crystal & space group & system & functional & remark & result & experiment \\
\hline
wurtzite GaAs & P63mc & - & HSE06 & - & computed minimum vertical band gap 1.271 eV & GaAs (zincblende, F-43m): band gap = 1.42 eV (298 K) \\
GeSi$_{5}$C$_{6}$ & #157 & - & GFN1-xTB (tight binding) & - & V/N 11 Å3/atom & - \\
LaCu$_{2}$ & #191 & - & PET-MAD-S 1.6 (machine-learned potential) & - & V/N 20 Å3/atom & volume = 20.76 Å³/atom (diffraction) \\
ordered Ge$_{0.75}$Si$_{0.25}$ & #115 & +2% uniaxial strain along [001], other dimensions held & r²SCAN & - & strain-induced change in total energy 4.016 meV per atom; σ (uniaxial, tension positive) 2.687 GPa & - \\
ordered Hf$_{0.25}$Zr$_{0.75}$S$_{2}$ & #65 & - & GGA-PBEsol & - & V/N 19 Å3/atom & - \\
BTiN$_{2}$Cl & #119 & - & r²SCAN & - & E$_{f}$ -1.0 eV/atom & - \\
In$_{5}$GaP$_{6}$ & #6 & - & PET-OMat-S (machine-learned potential) & - & V/N 25 Å3/atom & - \\
WS$_{2}$ & #194 & at 2 GPa & GW (G0W0@LDA) & doubtful: the k-points may have missed a band edge, or a crossing of bands & computed minimum vertical band gap 2.460 eV & WS2 (P63/mmc): smallest direct gap = 1.97 eV (roughly, as the A exciton's energy, at an unstated temperature, by spectroscopic ellipsometry, on exfoliated multilayer flakes) \\